Simulation summary

Calculations on a neutral In vacancy (next to 1 In and 3 Se) in ordered InSe$_{0.5}$S$_{0.5}$ (No. 160) (cell size N$_{atoms}$ = 28) with PBE+rVV10L yield a theoretical widest gap near the Fermi level of 0.866 eV and a theoretical gap between filled and empty levels of 0.000 eV.

With PBEsol, we obtain for YAl$_{3}$N$_{4}$ (No. 47) a formation energy of -1.24 eV per atom.

Calculations on a 2D sheet of BiInTe$_{3}$ (No. 12) (layer count 1) with PBEsol+D3(BJ) yield a theoretical band gap of 0.00 eV.

With r2SCAN+rVV10, we obtain for the ordered Sn$_{0.5}$Si$_{0.5}$O$_{2}$ (010) surface (No. 18) (film 4.9 angstroms in thickness) an electron affinity of 4.79 eV.

With PBEsol, we obtain for Cs2ZnCl4 (P21/m) a mean distance from Zn to its 4 nearest neighbours of 2.261 Å.

With MACE-MPA-0 (machine-learned potential), we obtain for the NiCu (110) surface (No. 12) (film 4.7 angstroms in thickness) a surface energy of 2.00 J/m².

Calculations on the (010) surface of monoclinic ZrO2 (P21/c) (10.5 Å film) with LDA (remark: doubtful: it includes the strain energy of another functional's geometry) yield a surface energy of 2.68 J/m². As measured, ZrO2 (monoclinic, P21/c) has a mean surface energy of 3.4 J/m² (surface enthalpy, anhydrous surface, averaged over facets, calorimetry on nanoparticles).

Calculations on TaSnSe$_{4}$ (No. 10) with PBE+D3(BJ) yield a volume of 24.1 Å³ per atom.

With PBEsol, we obtain for the Y$_{2}$AlSi$_{2}$ (100) surface (No. 71) (film 4.1 angstroms in thickness) a surface energy of 1.46 J/m².

Calculations on ThGeTe (No. 139) with r2SCAN (remark: doubtful) yield a density of states within about 0.4 eV of the Fermi level of 0.202 states/eV per atom.

With PBEsol, we obtain for PdAl$_{2}$ (No. 225) a density of states within about 0.2 eV of the Fermi level of 0.389 states/eV per atom and a mean Fermi velocity of 10.55 10⁵ m/s.

With RPBE, we obtain for a (100)-oriented film of VO$_{2}$ (ca. 11 Å thick) a work function of 5.63 eV.

With PBEsol, we obtain for HfZrSi$_{2}$O$_{8}$ (No. 12) a lattice constant a of 15.11 Å, a lattice constant b of 3.043 Å and a lattice constant c of 6.851 Å.

Calculations on a neutral O vacancy in Ba2ZrTiO6 (Fm-3m) (30-atom cell) with SCAN (remark: doubtful: the moment doesn't fit the electron count, so bands are partly filled on this k-mesh) yield a net spin moment of the cell of 1.607 μB and a largest spin moment on one atom of 0.410 μB.

With revPBE, we obtain for a (111)-oriented film of Co (approx. thickness 8 Å, Pt instead of the outermost Co) a magnetic moment of 0.96 μB per atom.

Calculations on the ordered Hf$_{0.25}$Ti$_{0.75}$N (010) surface (No. 12) (film 7.6 angstroms in thickness) with PBEsol yield a work function of 3.16 eV.

With PBEsol, we obtain for Se substituting for Br (site 1 of 2) in Li2BrCl (Imma) (1 in 8) a lattice constant a of 7.398 Å, a lattice constant b of 10.52 Å, a lattice constant c of 7.479 Å, a mean distance from the doped site to its 6 nearest neighbours of 2.684 Å and a change in volume per atom of 0.027 %.

With r2SCAN, we obtain for N incorporated on the O sublattice (site 2 of 5) in TaVO$_{5}$ (No. 11) (5% N-doped) a net spin moment of the cell of 1 μB and a largest spin moment on one atom of 0.526 μB.

With PBEsol, we obtain for a neutral O vacancy (site 1 of 3) in ordered Hf$_{0.25}$Ti$_{0.75}$O$_{2}$ (No. 65) (cell size N$_{atoms}$ = 24) a mean outward shift of the defect site's first shell of neighbours of 0.345 Å and a largest shift of a host atom of 0.457 Å.

Calculations on K$_{2}$NaSb (No. 186) with r2SCAN yield a formation energy of -0.51 eV per atom.

Calculations on S substituting for N (next to 1 Al, 1 Ga and 4 Sc) in ScGaAlN3 (I4mm) (under -2% of biaxial strain in the (001) plane, 16.7% S) with LDA yield a theoretical widest gap near the Fermi level of 0.501 eV and a theoretical gap between filled and empty levels of 0.000 eV.

With PBE, we obtain for the Ga$_{3}$As$_{2}$Sb (010) surface (No. 44) (film 12.5 angstroms in thickness) an ionization energy of 4.59 eV.

Calculations on NiIBr (No. 160) with LDA yield a theoretical band gap of 0.00 eV.

Calculations on CrSBr (No. 59) with rev-vdW-DF2 yield a lattice constant a of 3.522 Å, a lattice constant b of 4.708 Å, a lattice constant c of 7.978 Å, a density of 4.116 g/cm³, a mean distance to the nearest neighbour of 2.422 Å and a mean spacing of the layers of 7.978 Å. Experiment gives it a = 3.503, b = 4.763, c = 7.963 Å (single crystal, 294 K, single-crystal X-ray diffraction, on the paper's own axes) and a density of 4.148 g/cm³ (single crystal, 100 K, X-ray density, single-crystal X-ray diffraction).

With PET-MAD-S 1.6 (machine-learned potential), we obtain for the Mo$_{2}$P$_{2}$O (0001) surface (No. 166) (film 6.2 angstroms in thickness) a surface energy of 1.17 J/m².

With PBE, we obtain for scheelite-type LuVO$_{4}$ (No. 88) a lattice constant a of 4.994 Å, a lattice constant c of 11.04 Å, a density of 6.996 g/cm³, a mean distance to the nearest neighbour of 1.834 Å and a mean distance from Lu to its 8 nearest neighbours of 2.324 Å. Experiment gives LuVO4 (zircon type, I41/amd) a density of 6.23 g/cm³.

Calculations on Ca incorporated on the Ba sublattice in cubic perovskite BaZrO$_{3}$ (1 out of 7) with MACE-MPA-0 (machine-learned potential) yield a substitution energy of 0.59 eV.

Calculations on the SrAg$_{2}$ (110) surface (No. 74) (film 10.1 angstroms in thickness) with r2SCAN (remark: doubtful: it includes the strain energy of another functional's geometry) yield a surface energy of 0.82 J/m².

Calculations on ScBiSb$_{2}$Se$_{3}$Te$_{3}$ (No. 6) with r2SCAN0 yield a theoretical band gap of 1.96 eV.

Calculations on the (110) surface of MoCoSi (F-43m) (7.8 Å film) with PBE (remark: doubtful: the gap is so narrow that the bands may be crossed or inverted) yield a theoretical band gap of 0.04 eV.

With HSE06@PBE, we obtain for the Cd$_{2}$ZnTe$_{3}$ (100) surface (No. 44) (film 4.5 angstroms in thickness) a theoretical smallest direct gap of 2.809 eV.

Calculations on ordered GaAs$_{0.75}$P$_{0.25}$ (No. 215) with PBEsol yield a bulk modulus of 73 GPa.